First-principles data

Mg4SeTe3 (space group R3m, #160) ((0001)-plane biaxial strain: -2.4%, cell clamped out of plane) was studied in evGW0@r2SCAN, where its calculated band gap equals 3.69 eV.
Within DD-RSH-CAM, AgLiC2 (space group P-6m2, #187) is found to have a calculated band gap of 3.54 eV.
Measurements on AgGaSe2 (I-42d) find a band gap of 1.83 eV. Within GAM, chalcopyrite silver gallium selenide is found to have a calculated band gap of 0.45 eV.
ZnHgSi2O6 (space group R3) was studied in DFT (LDA), where its calculated band gap equals 1.89 eV.
Within M06-SX, InAlPAs (space group Pmm2) (+2% biaxial strain in the (001) plane) is found to have a calculated band gap of 1.90 eV.
Within hybrid DFT (HSE06), Ga2AuLa3 (space group P4/mmm, #123) (biaxial ε∥ = -2.25%, (001) plane) is found to have a calculated band gap of 0.00 eV.
Within hybrid DFT (HSE06), Pb3CdS2Se2 (space group R3m) (-4.5% uniaxial strain along [11-20]) is found to have a calculated band gap of 0.97 eV.
Within DFT (r2SCAN), Ga3AlP2Sb2 (space group C2, #5) (biaxial ε∥ = -3%, (100) plane) is found to have a calculated band gap of 1.24 eV.
In the lab, ZnSe0.5Te0.5 (alloy, F-43m) shows a band gap of 2.12 eV. Zn2SeTe (space group P-4m2, #115) was studied in hybrid DFT (HSE06), where its calculated band gap equals 1.96 eV.
Within hybrid DFT (HSE06), Hf2YN3 (space group I4/mmm, #139) is found to have a calculated band gap of 0.00 eV.
Within DD-RSH-CAM, BaMgPH (space group P63mc) (-3% biaxial strain in the (0001) plane) is found to have a calculated band gap of 2.01 eV.
Measurements on AuZn (CsCl type, Pm-3m) find a band gap of 0 eV (a metal, no gap). AuZn (space group Pmma) was studied in DFT (r2SCAN), where its calculated band gap equals 0.00 eV.
KTlPb2Cl6 (space group R3) (+3% biaxial strain in the (10-10) plane, other dimensions held) was studied in DFT (LDA), where its calculated band gap equals 3.22 eV.
In the lab, Ga2SeTe2 (defect zincblende with ordered vacancy planes, F-43m) at ambient pressure shows a band gap of 1.22 eV (optical transmission and reflectance). Ga2SeTe2 (space group Imm2, #44) (at p = 2 GPa) was studied in HISS, where its calculated band gap equals 2.09 eV.
Within optB88-vdW, TaTi2ZrN4 (space group R3m, #160) is found to have a calculated band gap of 0.00 eV.
Cu2NiRh (space group Pmm2, #25) was studied in r2SCAN+rVV10, where its calculated band gap equals 0.00 eV.
Within hybrid DFT (HSE06), LiSiNO (space group Pmmn, #59) is found to have a calculated band gap of 5.61 eV.
AlB4N5 (space group R3m) (+1% biaxial strain in the (0001) plane, other dimensions held) was studied in LMBJ, where its calculated band gap equals 4.51 eV.
Within hybrid DFT (HSE06), LiHg2AlSe4 (space group I-4) is found to have a calculated band gap of 1.83 eV.
TiSnS2Se2 (space group Imm2) (on the lattice of ZrSnS2Se2) was studied in MS0, where its calculated band gap equals 0.38 eV.
Within r2SCAN0, Al4As3Sb (space group P-4m2, #115) is found to have a calculated band gap of 2.50 eV.
Within r2SCAN+SOC, Zr2Ti (space group P6/mmm, #191) is found to have a calculated band gap of 0.00 eV.
Al2MgSe4 (space group P-42m, #111) was studied in hybrid DFT (HSE06), where its calculated band gap equals 3.07 eV.
Tl2HSCl (space group P4mm, #99) was studied in hybrid DFT (HSE06), where its calculated band gap equals 2.10 eV.